Calculated properties

tetragonal O₃PbTi (P4mm), +0.8% uniaxial deformation along [110]
functional: AM05
remark: doubtful: it relaxed to a cell whose proportions differ from the given one's by over 8%
theoretical band gap: 1.79 eV

intermetallic W₆PtCu (Pm3̄)
functional: EAM (force field)
volume: 16.2 Å³/atom

intermetallic LiPdAl₂ (Fm3̄m)
functional: DFT (LDA)
density of states within about 0.2 eV of the Fermi level: 0.221 states/eV per atom
mean Fermi velocity: 10.75 10⁵ m/s

rocksalt InN, in the unit cell of ScN
functional: DFT-PBEsol
bulk modulus: 305 GPa
expt.: unstrained InN (rocksalt, Fm-3m): bulk modulus = 170 GPa

Bi₂SeTe₂ (R3m), -1.6% uniaxial deformation along [11̄00]
functional: PBE+D3(BJ)
theoretical smallest direct gap: 0.382 eV
expt.: unstrained Bi2SeTe2 (R-3m): band gap = 0.3 eV

Sn2GeSiS8 (Cmm2)
functional: MACE-MPA-0 (machine-learned potential)
formation energy: -0.15 eV/atom

intermetallic FeCo₂Pd (P2/m)
functional: DFT-PBEsol
lattice constant a: 4.404 Å
lattice constant b: 2.585 Å
lattice constant c: 4.430 Å
density: 9.757 g/cm³
mean distance to the nearest neighbour: 2.553 Å
β of the conventional cell: 109.0 °

In4GaAl2P7 (R3m), -3% uniaxial strain along [0001]
functional: DFT-PBEsol
mean transverse strain: 0.732 %

hafnium nickel silicide Hf₃NiSi₄ (Pm)
functional: DFT-PBEsol
density: 9.290 g/cm³
mean distance to the nearest neighbour: 2.467 Å
lattice constant a: 5.080 Å
lattice constant b: 3.772 Å
lattice constant c: 6.709 Å
β of the conventional cell: 100.8 °

silver copper oxide AgCu₃O₂ (R3̄m)
functional: DFT-PBEsol
bulk modulus: 89 GPa

TaVO5 (I4mm), on the lattice of TaNbO5
functional: DFT-PBEsol
remark: doubtful: the gap is so narrow that the bands may be crossed or inverted
theoretical band gap: 0.04 eV

W3MoC4 (Amm2), +0.75% uniaxial strain along [100]
functional: DFT-PBE
density of states within about 0.2 eV of the Fermi level: 0.169 states/eV per atom
energy relative to the unstrained cell: 0.906 meV/atom
uniaxial stress, positive in tension: 4.388 GPa

4H-Ge
functional: DFT-r2SCAN
volume: 22.9 Å³/atom
expt.: Ge (Fd-3m): volume = 22.64 Å³/atom (298 K, diffraction)

InGa2Sb3 (P3m1)
functional: PET-OMat-S (machine-learned potential)
bulk modulus: 40 GPa

magnesium manganese telluride MgMnTe₂ (P3m1)
functional: DFT-PBEsol
volume: 32.0 Å³/atom

bismuth iron oxide BiFeO₃ (R3c), (101̄0) in-plane biaxial strain of -1%
functional: SevenNet-l3i5 (machine-learned potential)
energy relative to the unstrained cell: 1.135 meV/atom
mean in-plane stress, positive in tension: -1.397 GPa

vanadium niobium nitride V₂NbN₃ (P6̄)
functional: DFT-PBEsol
volume: 9.9 Å³/atom

ordered Sc₀.₂₅Al₀.₇₅N (Pm3̄m), +3% uniaxial deformation along [110]
functional: DFT (LDA)
remark: without LO-TO splitting
highest zone-center phonon frequency: 748 cm-1

ordered CuIn₀.₅Ga₀.₅O₂ (C2/m)
functional: AM05
mean electron effective mass: 0.46 m_e

intermetallic Hg₃Sn (C2/m)
functional: DFT-PBE
remark: doubtful
density of states at the Fermi level: 0.290 states/eV per atom

tungsten molybdenum oxide W₂MoO₉ (Cmmm), applied [001]–[010] shear of +1.5%
functional: DFT-PBEsol
mean distance to the nearest neighbour: 1.901 Å
shortest distance from O to its first shell of neighbours: 1.897 Å
longest distance from O to its first shell of neighbours: 1.908 Å

ordered Al₀.₇₅Ga₀.₂₅Sb₀.₅As₀.₅ (Cmm2), under biaxial strain of +3.6% in the (001) plane, other dimensions fixed
functional: DFT-PBEsol
mean distance to the nearest neighbour: 2.592 Å
shortest distance from Sb to its first shell of neighbours: 2.675 Å
longest distance from Sb to its first shell of neighbours: 2.690 Å

TaVS5 (I4mm), at 6 GPa
functional: DFT-PBE
volume: 26.7 Å³/atom

sillimanite (Al₂O₅Si), (100) in-plane biaxial strain of +3%
functional: rigid-ion Morse (force field)
energy relative to the unstrained cell: 17.12 meV/atom
mean in-plane stress, positive in tension: 8.856 GPa